Calculated properties

Q: What does hybrid DFT (HSE06) give for a $\mathrm{Ta_{Ru}}$ center in hcp Ru (1 in 36)?
A: The electronic DOS in a window of about ±0.4 eV centered on the Fermi energy is 0.622 states/eV per atom.

Q: What does DFT (r2SCAN) give for TiV$_{2}$Co$_{9}$ in P4/mmm?
A: The unit-cell parameter a is 3.497 angstrom and the unit-cell edge length c is 10.49 angstrom.

Task: estimate the AM05 result for TaNbPt$_{4}$ in Cmmm.
Answer: theoretical bandgap 0.00 eV

Q: What does DFT (PBEsol) give for a $\mathrm{Ru_{V}}$ center in tetragonal LaVO$_{4}$ (1 in 6)?
A: The theoretical max. energy gap near E$_{F}$ is 1.708 eV and the theoretical HOMO-LUMO gap is 0.077 eV.
As measured, undoped LaVO4 (monoclinic monazite, P21/c) has a band gap of 3.5 eV (powder).

Q: What does DFT (PBEsol) give for a (110) film of Zr3RuO (about 9 Å thick (on the ordered crystal's own axes), with Sn for the outermost Zr)?
A: The mean nearest-neighbor separation is 2.348 angstrom, the thickness d from the bottommost to the topmost atom is 8.630 angstrom and the d$_{NN}$ between a substituted site and the rest of the film is 2.737 angstrom.

Task: estimate the hybrid DFT (HSE06) result for a (100)-oriented surface of SrO$_{3}$ in Aea2 (8.8 Å film).
Answer: theoretical bandgap 4.30 eV

Q: What does hybrid DFT (HSE06) give for vanadium replacing Hf in Mg$_{2}$HfSnO$_{6}$ in R3 (1 in 4) (remark: doubtful)?
A: The theoretical max. energy gap near E$_{F}$ is 2.979 eV.

Q: What does r2SCAN+rVV10 give for a $\mathrm{Zn_{Ag}}$ center (next to 12 Ag) in Ag$_{3}$Cu$_{2}$ in P4/mmm (1 in 24)?
A: The electronic DOS in a window of about ±0.4 eV centered on the Fermi energy is 0.267 states/eV per atom.

Task: estimate the hybrid DFT (HSE06) result for a $\mathrm{Au_{Sn}}$ center in Sr$_{3}$Sn$_{2}$O$_{7}$ in Cmcm (1 in 4) (remark: doubtful: it includes the strain energy of another functional's geometry).
Answer: substitution energy 6.93 eV

Q: What does r2SCAN+D3(BJ)+SOC give for Al$_{2}$AsSb in P3m1 (remark: doubtful: it includes the strain energy of another functional's geometry)?
A: The E$_{form}$ is -0.37 eV/atom.

Q: What does r2SCAN+D3(BJ)-ATM give for a (010)-oriented surface of SrVO$_{3}$ in P2$_{1}$/m (5.9 Å film)?
A: The surface energy σ is 0.88 J/m^2.

Task: estimate the PET-MAD-S 1.6 (machine-learned potential) result for MgZnCd$_{3}$STe$_{4}$ in Cc.
Answer: V/N 31.2 Å^3/atom

Q: What does DFT (PBEsol) give for a $\mathrm{Sn_{Zr}}$ center (next to 3 C) in Zr$_{3}$AlCN in P-3m1 (1 in 18)?
A: The electronic DOS in a window of about ±0.4 eV centered on the Fermi energy is 0.395 states/eV per atom.

Task: estimate the HSE06+D3(BJ) result for a $\mathrm{I_{Se}}$ center (next to 2 Al and 1 As) in AlAsSe$_{3}$ in C2/m (1 in 18) (remark: doubtful: it includes the strain energy of another functional's geometry).
Answer: substitution energy 0.90 eV

Task: estimate the MACE-MPA-0 (machine-learned potential) result for vanadium replacing Nb (next to 2 Cu and 12 Nb) in Nb$_{3}$Cu$_{2}$ in I4/mmm (1 in 15).
Answer: substitution energy 0.24 eV

Q: What does EAM (force field) give for a (100)-oriented surface of Au$_{2}$Ag in Pnma (8.7 Å film)?
A: The surface energy σ is 1.17 J/m^2.